SbTe [Fm-3m] (started as R-3m) was studied in MS2 (remark: doubtful), where its electronic density of states near the Fermi level (within about 0.2 eV) equals 0.643 states/eV per atom.
Within WC, gamma-Ni is found to have an electronic density of states near the Fermi level (within about 0.2 eV) of 1.639 states/eV per atom, an average band velocity magnitude at EF of 2.914 10⁵ m/s, a degree of spin polarisation around EF of -79.25 % and a largest local spin magnetic moment μ_spin of 0.603 μ_B. As measured, Ni (Fm-3m) has an ordered moment of 0.6 μB (for Ni, reduced to saturation at 0 K).
Within r²SCAN, CaLaO6Ti2 [Fm-3m] (at a pressure of 6 GPa) is found to have an electronic density of states near the Fermi level (within about 0.2 eV) of 0.244 states/eV per atom.
Within GGA-PBEsol, ordered Hf0.5Zr0.5 [P-6m2] (under biaxial strain of -1.5% in the (0001) plane) is found to have an electronic density of states near the Fermi level (within about 0.2 eV) of 1.011 states/eV per atom, an average band velocity magnitude at EF of 3.182 10⁵ m/s, a strain energy Es of 5.899 meV per atom and a mean biaxial stress (tension positive) of -2.799 GPa.
Within DFT-LDA, C3HfNbTa [I4mm] is found to have an electronic density of states near the Fermi level (within about 0.2 eV) of 0.306 states/eV per atom.
Within LAK, Ba2CoWO6 [Fm-3m] is found to have an electronic density of states near the Fermi level (within about 0.2 eV) of 0.486 states/eV per atom, a degree of spin polarisation around EF of -100 % and a largest local spin magnetic moment μ_spin of 2.733 μ_B. Experiment gives it an ordered moment of 2 μB (for Co, at 2 K, by neutron diffraction, on a powder).
B1 CdTe (-1.5% [110] uniaxial strain) was studied in GGA-PBEsol, where its electronic density of states near the Fermi level (within about 0.2 eV) equals 0.433 states/eV per atom, its average band velocity magnitude at EF equals 5.812 10⁵ m/s, its strain energy Es equals 0.949 meV per atom and its σ (uniaxial, tension positive) equals -0.749 GPa.
AgAuBiPd [R-3m] (at a pressure of 10 GPa) was studied in GGA-PBEsol, where its electronic density of states near the Fermi level (within about 0.2 eV) equals 0.259 states/eV per atom.
Within GGA-PBE, GeO6Zr2 [I4/mmm] (constrained to the NbZr2O6 lattice) (remark: doubtful) is found to have an electronic density of states near the Fermi level (within about 0.2 eV) of 0.030 states/eV per atom.
HfMoS4 [P-6m2] was studied in GGA-PBE (remark: doubtful), where its electronic density of states near the Fermi level (within about 0.2 eV) equals 0.141 states/eV per atom.
Within GGA-PBEsol, Gd2Ge2Mg [P4/mbm] (+1% (100) biaxial strain, out-of-plane dimension fixed) is found to have an electronic density of states near the Fermi level (within about 0.2 eV) of 0.345 states/eV per atom, a degree of spin polarisation around EF of -5.43 %, a largest local spin magnetic moment μ_spin of 6.821 μ_B, a strain energy Es of 2.177 meV per atom and a mean biaxial stress (tension positive) of 1.718 GPa.
L12-ordered AgCu3 was studied in GGA-PBEsol, where its electronic density of states near the Fermi level (within about 0.2 eV) equals 0.279 states/eV per atom, its Voigt–Reuss–Hill shear modulus equals 50.84 GPa, its E_VRH equals 137.1 GPa, its single-crystal elastic constant C11 equals 186.5 GPa, its single-crystal elastic constant C12 equals 132.8 GPa and its single-crystal elastic constant C44 equals 77.82 GPa.
BiNbO6Sn2 [P4/mmm] was studied in SCAN, where its electronic density of states near the Fermi level (within about 0.2 eV) equals 0.222 states/eV per atom.
Within AM05, FeMn3P4 [Pm] (under biaxial strain of +1.5% in the (010) plane) is found to have an electronic density of states near the Fermi level (within about 0.2 eV) of 0.830 states/eV per atom, a degree of spin polarisation around EF of -36.92 % and a largest local spin magnetic moment μ_spin of 1.337 μ_B.
Within GGA-PBE, O2Pd [P4_2/mnm] is found to have an electronic density of states near the Fermi level (within about 0.2 eV) of 0.769 states/eV per atom.
Within r²SCAN, MgPt [R-3m] is found to have an electronic density of states near the Fermi level (within about 0.2 eV) of 0.412 states/eV per atom, an average band velocity magnitude at EF of 8.609 10⁵ m/s and a relative total energy (P213 phase taken as zero) of 155.8 meV per atom.